{"formula": "CdZn7Te8", "sg": "Cm", "case": "Al substituting for Zn (site 6 of 7), 1 in 21", "xc": "DFT (PBEsol)", "theoretical widest gap near the Fermi level [eV]": 0.749, "theoretical gap between filled and empty levels [eV]": 0.000}
{"formula": "CuAl3P2Se2", "sg": "P-4m2", "xc": "HSE06 hybrid DFT", "theoretical widest gap near the Fermi level [eV]": 1.916, "theoretical gap between filled and empty levels [eV]": 1.916}
{"formula": "γ-Si3N4", "sg": "Fd-3m", "case": "Mg substituting for Si (6-fold site), 16.7% Mg", "xc": "HSE06 hybrid DFT", "theoretical widest gap near the Fermi level [eV]": 2.290, "theoretical gap between filled and empty levels [eV]": 0.000, "net spin moment of the cell [μB]": 2, "largest spin moment on one atom [μB]": 0.257, "measured": "undoped Si3N4 (cubic spinel, Fd-3m): band gap = 4.8 eV (powder, soft X-ray absorption and emission spectroscopy)"}
{"formula": "ordered Cd0.75Hg0.25Te", "sg": "Pmm2", "xc": "GW (G0W0 from r²SCAN)", "theoretical widest gap near the Fermi level [eV]": 0.899, "theoretical gap between filled and empty levels [eV]": 0.899, "measured": "Cd0.75Hg0.25Te (alloy, F-43m): optical gap = 1.03 eV (film, electrodeposited, annealed at 300 C, optical absorption)"}